DFT results

monoclinic nickel diphosphide [C2/c], +0.8% biaxial strain in the (100) plane; MACE-MPA-0+D3(BJ) (machine-learned potential); volume: 14.3 Å³/atom [expt.: unstrained NiP2 (C2/c): volume = 14.50 Å³/atom (diffraction)]
ScLuF6 [P2/m]; SevenNet-l3i5 (machine-learned potential) (remark: without LO-TO splitting); highest zone-center phonon: 481 cm-1
BaAl2ZrO6 [R32]; r2SCAN meta-GGA; calculated smallest direct gap: 3.535 eV
CdZn3S2Se2 [Cmm2], +2.4% biaxial strain in the (100) plane, other dimensions held; DFT (PBE); hole mass (harmonic mean over directions): 0.261 m_e; energy relative to the unstrained cell: 10.54 meV/atom; mean in-plane stress, positive in tension: 3.024 GPa
GeCO4 [C2], on the lattice of SiCO4; r2SCAN meta-GGA; calculated band gap: 4.72 eV
InGaPAs [P3m1], +2.4% biaxial strain in the (0001) plane; DFT-LDA; volume: 24.4 Å³/atom
KCu4As2 [R-3m], +3% biaxial strain in the (0001) plane; r2SCAN meta-GGA; density of states within about 0.2 eV of the Fermi level: 0.322 states/eV per atom
ordered CdSe0.5S0.5 [P6_3mc]; DFT (PBEsol) (remark: doubtful); static dielectric constant: 10.9
Pb2TiHfO6 [Pmm2], -2% biaxial strain in the (001) plane; optB88-vdW; energy relative to the unstrained cell: 7.564 meV/atom; mean in-plane stress, positive in tension: -4.038 GPa
Ag2InSn [P4/mmm], +3% biaxial strain in the (001) plane; revPBE (remark: doubtful); mean Fermi velocity: 10.59 10⁵ m/s
rock-salt PbSe [Fm-3m]; PBE0; calculated smallest direct gap: 1.351 eV [expt.: smallest direct gap = 0.29 eV (rocksalt, 300 K)]
B2 TiAu [Pm-3m]; DFT (PBE); density of states within about 0.2 eV of the Fermi level: 1.201 states/eV per atom; mean Fermi velocity: 2.731 10⁵ m/s; spin polarisation near the Fermi level: 25.70 %; largest spin moment on one atom: 0.694 μB [expt.: TiAu (orthorhombic Pmma): ordered moment = 0.15 μB (for Ti, neutron diffraction)]
L12 Ag3Au; revPBE (remark: doubtful); mean Fermi velocity: 10.80 10⁵ m/s
GaAl2PAs2 [P3m1], at 6 GPa; HSE06@PBE; calculated band gap: 1.84 eV
MnFeCoSi [I-4]; DFT (PBE); volume: 11.9 Å³/atom
CdSnO3 (cadmium metastannate) [C2/m], +1% biaxial strain in the (010) plane; HSE06@PBE; calculated smallest direct gap: 1.997 eV [expt.: unstrained CdSnO3 (Pnma): optical gap = 3.0 eV (at an unstated temperature)]
Pb2HfNbO6 [P4/mmm]; r2SCAN meta-GGA; density of states within about 0.2 eV of the Fermi level: 0.381 states/eV per atom
Nb2SSe2Te [P3m1]; vdW-DF-C09; formation energy: -0.86 eV/atom
ordered W0.8Mo0.2 [R-3m]; EAM (force field) (remark: without LO-TO splitting); highest zone-center phonon: 248 cm-1
Ba4MnOs2O12 [R3m]; PBE+U; volume: 14.9 Å³/atom
ordered W0.5Mo0.5Te2 [P-6m2], +1.5% biaxial strain in the (0001) plane; rev-vdW-DF2; calculated smallest direct gap: 0.811 eV
Cd3STe2 [I-4m2], -1% biaxial strain in the (100) plane; DFT (PBE); volume: 31.9 Å³/atom
ordered InTe0.5Se0.5, ultrathin sheet, -1% uniaxial strain in its plane, at right angles to a shortest lattice vector; HSE06 hybrid DFT (remark: doubtful); electron affinity: 3.81 eV
SiS2-type beryllium dichloride; PBE+D3(BJ); calculated smallest direct gap: 6.719 eV